formula  symmetry  system  functional  volume per atom [Å3/atom]  lab value
AgLaBaS₃  Cmcm  under uniaxial strain of +1.5% in the [001] direction  MACE-MPA-0 (machine-learned potential)  27.0  -
LaCu2Ga3  P6/mmm  -  SG4  16.9  -
wurtzite ZnSe  P63mc  at 2 GPa  Stillinger-Weber (force field)  22.1  ZnSe (P63mc) at ambient pressure: volume 22.39 Å³/atom (diffraction)
CsKOsO4  I-4  -  HISS+SOC  26.1  -
BiInRb₂Br₆  R3  -  r2SCAN  40.2  -
Y₄AsBiSb₂  Cmmm  biaxially strained by -1.2% in the (001) plane  optB88-vdW  28.7  -
high-pressure clinoenstatite (MgSiO3)  C2/c  -2.25% biaxial strain in the (001) plane  HSE06  9.8  unstrained MgSiO3 (Pbca): volume 10.41 Å³/atom (diffraction)
Al₃NiTi₂  P3m1  -  HSE06  15.4  -
BiAgLi₂Br₆  R3  biaxially strained by +3% in the (0001) plane  r2SCAN  28.5  -
HfTa2Pt2S10  C2/m  -1.5% biaxial strain in the (100) plane  HSE06+D3(BJ)  18.5  -
Al₃Co₂Ti  P4/mmm  -  PBEsol  12.7  -
YKCs₂Cl₆  Fm3̄m  -  optB88-vdW  34.1  -